{"formula": "TiRu₅", "sg": "Cmmm", "xc": "PET-OMat-S (machine-learned potential)", "remark": "without LO-TO splitting", "highest Γ-point phonon frequency [cm^-1]": 239}
{"formula": "Mg2ScCu", "sg": "F-43m", "xc": "GGA-PBEsol", "remark": "without LO-TO splitting", "highest Γ-point phonon frequency [cm^-1]": 295}
{"formula": "AuCuHgGeS₄", "sg": "I4̄", "case": "same cell size and shape as AuCuHgSiS₄", "xc": "PET-OMAD-S (machine-learned potential)", "remark": "without LO-TO splitting", "highest Γ-point phonon frequency [cm^-1]": 366}
{"formula": "TiSe₂I₂", "sg": "C2/m", "xc": "PET-OMat-S+D3(BJ) (machine-learned potential)", "remark": "without LO-TO splitting", "highest Γ-point phonon frequency [cm^-1]": 326}
{"formula": "CuAgGeS₂Te", "sg": "Cm", "case": "+1.5% isotropic strain within the (010) plane", "xc": "r²SCAN", "remark": "without LO-TO splitting", "highest Γ-point phonon frequency [cm^-1]": 368}
{"formula": "zinc gallate spinel", "case": "-1.5% [111] uniaxial strain, lateral dimensions fixed", "xc": "r2SCAN+D3(BJ)-ATM", "remark": "without LO-TO splitting", "highest Γ-point phonon frequency [cm^-1]": 729, "experimental value": "unstrained ZnGa2O4 (Fd-3m): highest zone-centre phonon = 714 cm⁻¹ (Raman)"}
{"formula": "beryllium oxide (BeO)", "sg": "Pm3̄n", "xc": "Tersoff (force field)", "remark": "without LO-TO splitting", "highest Γ-point phonon frequency [cm^-1]": 1275, "experimental value": "BeO (bromellite, P63mc): highest zone-centre phonon = 1097 cm⁻¹ (Raman)"}
{"formula": "PdPt₅Ag₂", "sg": "Immm", "case": "+1.6% axial strain in the [001] direction", "xc": "r²SCAN", "remark": "without LO-TO splitting", "highest Γ-point phonon frequency [cm^-1]": 212}